{"compound": "L12 Rh₃V", "method": "r2SCAN", "atomic volume [Å^3/atom]": 13.4, "expt.": "volume 13.66 Å³/atom (diffraction)"}
{"compound": "MnO₆Si₂Sr", "space_group": "C2/c, No. 15", "method": "r²SCAN+U", "formation energy from the elements [eV atom⁻¹]": -3.04}
{"compound": "orthorhombic-I hafnium dioxide", "space_group": "Pbca, No. 61", "method": "r2SCAN", "mass density [g/cm3]": 10.55, "energy relative to competing phases [meV/atom]": 15, "energy of cohesion [eV atom⁻¹]": 7.80, "expt.": "HfO2 (monoclinic, P21/c): cohesive energy 7.81 eV per atom (atomization enthalpy at 298 K, thermochemical cycle); HfO2 (tetragonal, P42/nmc): density 10.01 g/cm³ (high-temperature phase)"}
{"compound": "NdZrAs", "space_group": "P4/nmm", "method": "r²SCAN+rVV10", "remark": "4f moments left out", "magnetization M [μB/atom]": 0.17}
{"compound": "CoH₆K₂", "space_group": "I4/mmm, No. 139", "method": "r2SCAN", "atomic volume [Å^3/atom]": 14.2}
{"compound": "CoKS₂", "space_group": "I4̄m2, No. 119", "method": "r²SCAN+rVV10", "maximum local magnetic moment [μ_B]": 2.20, "magnetization [T]": 0.01, "absolute spin polarisation at the Fermi level [%]": 0.0}
{"compound": "AlN₂NaZn", "space_group": "P2/m, No. 10", "method": "DD-r²SCANH with spin-orbit coupling", "excess of the smallest direct bandgap over the fundamental bandgap at the DD-r2SCANH level [eV]": 0.05}
{"compound": "B₆LiV₂", "space_group": "P6/mmm, No. 191", "method": "r2SCAN", "shear modulus [GPa]": 146, "E-modulus [GPa]": 345}
{"compound": "CuPO3", "space_group": "R3", "method": "PBE", "mass density [g/cm3]": 1.24, "energy relative to competing phases [meV/atom]": 42, "energy of cohesion [eV atom⁻¹]": 4.81}
{"compound": "CsLiP2O6", "space_group": "P1", "method": "r2SCAN", "mass density [g/cm3]": 3.13, "energy of cohesion [eV atom⁻¹]": 5.05}
{"compound": "Ti4Ni9Pd3", "space_group": "Amm2", "method": "r2SCAN", "magnetization M [μB/atom]": 0.00}
{"compound": "AsLaSb", "space_group": "P4/nmm, No. 129", "method": "PBE", "theoretical VBM–CBM gap [eV]": 0.00}